Sr2NbO4 (I4/mmm), -1% uniaxial strain along [110]; OFR2; mean atomic volume: 14 A^3/atom
CuAgB2S4 (I-4); PBEsol+U; mean atomic volume: 15 A^3/atom
Li2HgBr2I2 (P1); hybrid DFT (HSE06); mean atomic volume: 34 A^3/atom
TaNi2Cu (I4/mmm); DFT (LDA); mean atomic volume: 12 A^3/atom
RbAuSe (Cmcm); DFT (r2SCAN); mean atomic volume: 33 A^3/atom; vs experimental value: volume 31.76 Å³/atom (diffraction)
ordered Cd0.25Hg0.75Se (R3m), P = 0.5 GPa; DFT (r2SCAN); mean atomic volume: 29 A^3/atom
ordered BaMgSe0.5S1.5 (Pmm2); r2SCAN+D3(BJ)-ATM; mean atomic volume: 26 A^3/atom
ordered YSi0.75Ge1.25 (C2); hybrid DFT (HSE06); mean atomic volume: 21 A^3/atom
YSnAs2 (P4/mmm); DFT (LDA); mean atomic volume: 23 A^3/atom
Au3C (R-3m); hybrid DFT (HSE06); mean atomic volume: 19 A^3/atom
Pb2CdS3 (Immm), +4.5% biaxial strain parallel to (001); PET-MAD-S 1.6 (machine-learned potential); mean atomic volume: 26 A^3/atom
Mg2Ni (C2/m); DFT (LDA); mean atomic volume: 16 A^3/atom; vs experimental value: Mg2Ni (P6222): volume 17.25 Å³/atom (diffraction)
SbRh3 (Pm-3m), +2.4% biaxial strain parallel to (001); HISS; mean atomic volume: 15 A^3/atom
HgNO2 (P21/c), at 6 GPa; r2SCAN+D4; mean atomic volume: 13 A^3/atom
Al4NPAs2 (P-42m), +2% biaxial strain parallel to (001); hybrid DFT (HSE06); mean atomic volume: 19 A^3/atom
BaLaNi2P2 (P-3m1); DFT (r2SCAN); mean atomic volume: 21 A^3/atom